According to DFT (PBEsol), the (11-20) surface of Pd2BiSb (P-6m2) (10.5 Å film) (remark: doubtful: it includes the strain energy of another functional's geometry) has a surface energy of 0.8 J/m2.
At the HSE06@PBE level, Mg₂ZnCl₆ (No. 12) shows a theoretical smallest direct gap of 6.052 eV.
According to optB88-vdW, ThPd4Al8 (C2/m) has a density of states within about 0.4 eV of the Fermi level of 0.344 states/eV per atom.
At the DFT (PBEsol) level, HfZrTi₂Si₈ (No. 8) shows a density of states within about 0.4 eV of the Fermi level of 0.283 states/eV per atom.
At the PET-OMat-S (machine-learned potential) level, a neutral Pd-on-Ge antisite defect in Heusler LiPd₂Ge (No. 225) (32-atom cell, from the pure elements) shows a formation energy of 0.8 eV.
According to DFT (PBE), the (100) facet of RuCS (No. 31) (7.1 Å film) has a work function of 4.7 eV.
At the DFT (PBE) level, the (010) facet of black orthorhombic caesium lead triiodide (9.8 Å film) shows a surface energy of 0.1 J/m2.
According to DFT-LDA, a neutral P-on-As antisite defect (next to 2 Al and 2 In) in In₂AlPAs₂ (No. 8) (36-atom cell, from the pure elements) (remark: doubtful: it includes the strain energy of another functional's geometry) has a formation energy of 0.0 eV.
According to r2SCAN+SOC, the (11-20) surface of Li4MgHg2Ge (R3m) (11.4 Å film) has a work function of 3.6 eV.
According to DFT (r2SCAN), the (100) facet of NiAgCu₂ (No. 119) (3.7 Å film) has a work function of 4.6 eV.
At the DFT (r2SCAN) level, LiBi (No. 123) shows a lattice constant a of 3.343 Å. As measured, it has a = 3.361, c = 4.247 Å (α, tetragonal).
According to MACE-MPA-0 (machine-learned potential), the (110) facet of rutile hafnium(IV) oxide (3.5 Å film) has a surface energy of 1.6 J/m2.
At the HSEsol level, 2H-CdI2 (P-3m1) shows a theoretical band gap of 3.2 eV. When CdI2 (P-3m1) is measured, the band gap is 3.48 eV (an indirect gap, at 77 K, by optical absorption, on a single crystal).
According to DFT (PBEsol), the (110) facet of TiMoSi₄ (No. 22) (6.1 Å film) has a surface energy of 2.6 J/m2.
At the r2SCAN+D3(BJ) level, a neutral Al-on-Ga antisite defect in β-GaAlO₃ (30-atom cell, from the pure elements) shows a formation energy of -3.0 eV.
At the DFT (PBE) level, a P-for-Se substitution (site 2 of 2) in SnGe₄Se₂Te₃ (No. 8) (1 in 6) (remark: doubtful: it includes the strain energy of another functional's geometry) shows a substitution energy of 0.9 eV.
According to MACE-MPA-0 (machine-learned potential), the (010) surface of ZrS2 (P21/c) (6.3 Å film) has a surface energy of 0.8 J/m2.
According to DFT (PBE), Mg substituting for In (next to 1 Au, 5 In, 3 Ni and 2 Pd) in Pd2Ni2AuIn5 (Pm) (10% Mg) has a density of states within about 0.4 eV of the Fermi level of 0.444 states/eV per atom.
According to DFT (PBEsol), a Gd-for-Y substitution in Ce₂YO₃ (No. 164) (1 in 4) (remark: doubtful) has a density of states within about 0.4 eV of the Fermi level of 1.292 states/eV per atom and a spin polarisation near the Fermi level of -1.33 %.
At the HSE06@PBE level, the (110) surface of rock-salt RbH (Fm-3m) (12.6 Å film) shows an electron affinity of 0.8 eV.
According to DFT (PBE), a sheet of ZrSn2S6 has an ionization energy of 6.6 eV.
At the HSE06@PBE level, the (101̄0) facet of Cs₂ClBr (No. 166) (5.9 Å film) shows a theoretical smallest direct gap of 5.007 eV.
At the PET-OMAD-S (machine-learned potential) level, the (010) surface of ZrTiC2 (Pmmn) (4.5 Å film) shows a surface energy of 1.8 J/m2.
At the PET-MAD-S 1.6 (machine-learned potential) level, a substitutional Ge dopant in rhombohedral elemental antimony (1 in 32) shows a substitution energy of 0.4 eV.
According to DFT (PBE), Cs₂FeCdC₆N₆ (No. 225) has a theoretical widest gap near the Fermi level of 4.043 eV and a theoretical gap between filled and empty levels of 4.043 eV.
At the DFT-LDA level, Al₄TeSe₂S (No. 156) shows a theoretical widest gap near the Fermi level of 0.706 eV and a theoretical gap between filled and empty levels of 0.706 eV.
According to DFT-LDA, TaMo2SnSe6S2 (P-6m2) has a density of states within about 0.4 eV of the Fermi level of 0.343 states/eV per atom and an energy of mixing from TaMo2SnS8 and TaMo2SnSe8 in the P-6m2 structure of 7.264 meV/atom.
At the r2SCAN+D3(BJ) level, a freestanding sheet of CNH₆F (No. 160) (1 layer) (remark: doubtful) shows an electron affinity of 2.5 eV.
At the r2SCAN+SOC level, a (001)-cut slab of RuCoSi₂ (about 9 Å thick) shows a density of states within about 0.2 eV of the Fermi level of 0.413 states/eV per atom.
According to PET-OMAD-S (machine-learned potential), Cd₂Hg₂Zn₄P₄Br₃Cl (No. 42) has a transverse speed of sound in a polycrystal of 1.685 km/s and an elastic Debye temperature of 191.4 K.
According to DFT (PBE), an In-for-Ge substitution in LaAl₂Ge₂ (No. 164) (1 in 12) has a substitution energy of 1.0 eV.
At the revPBE level, the (112̄0) facet of In₂NAs (No. 156) (5.8 Å film) shows an electron affinity of 4.2 eV.